DFT results

Task: estimate the DFT (r2SCAN) result for scandium osmium silicide (Sc$_2$OsSi$_2$) [#55] (NSP calculation).
Answer: calculated band gap 0.00 eV

Q: What does r2SCAN+U give for a neutral O vacancy in SrLaCrO4 [I4mm] (O-rich)?
A: The formation energy is 5.52 eV.

Q: What does hybrid DFT (HSE06) give for M-fergusonite dysprosium tantalate (remark: 4f levels left out)?
A: The calculated band gap is 5.74 eV.

Q: What does r2SCAN+rVV10 give for Ba4Be3SiO6N2 [C2]?
A: The calculated band gap is 3.41 eV.

Q: What does DFT (r2SCAN) give for the Li-Ti-Zn compound LiTiZn$_2$ [#225]?
A: The volume is 14.6 Å³/atom.

Q: What does optB86b-vdW give for ordered BSe$_{0.5}$S$_{0.5}$ [#156]?
A: The calculated least direct gap is 3.05 eV.

Task: estimate the hybrid DFT (HSE06) result for ordered Ba$_{0.5}$Sr$_{1.5}$TiO$_4$ [#38].
Answer: volume 13.9 Å³/atom

Task: estimate the DFT (r2SCAN) result for Ir5Si3 [R-3m].
Answer: bulk modulus 270 GPa

Task: estimate the DFT (r2SCAN) result for KTaSi$_2$O$_7$ [#100].
Answer: shear modulus 65 GPa and Young's modulus 166 GPa

Q: What does DFT (r2SCAN) give for LiGeBO$_4$ [#82]?
A: The shear modulus is 63 GPa and the Young's modulus is 156 GPa.

Q: What does DFT-PBEsol give for neodymium cobalt silicide (NdCoSi) [#129]?
A: The bulk modulus is 74 GPa.

Task: estimate the DFT (r2SCAN) result for nickel diphosphide [#58].
Answer: volume 13.7 Å³/atom
Measurements on NiP2 (C2/c) find a volume of 14.50 Å³/atom (diffraction).

Task: estimate the r2SCAN+rVV10 result for a TlGeAsO$_6$(10-12) slab [#163].
Answer: semilocal ionisation energy 8.34 eV and semilocal electron affinity 6.94 eV

Q: What does DFT (r2SCAN) give for the (105) face of Ti-Ru-Zn-Al compound Ti$_6$Ru$_3$ZnAl$_2$ [#139]?
A: The surface energy is 1.99 J/m2.

Q: What does DFT (r2SCAN) give for thallium plutonium oxide (Tl$_2$PuO$_4$) [#55]?
A: The volume is 18.2 Å³/atom.

Task: estimate the DFT (r2SCAN) result for interstitial C in Hf6Pd16Si7 [Fm-3m].
Answer: binding energy of one added C atom 1.81 eV, volume that one added C atom takes up -0.2 Å³ and change of the cell's net moment with one C atom added 0.00 μB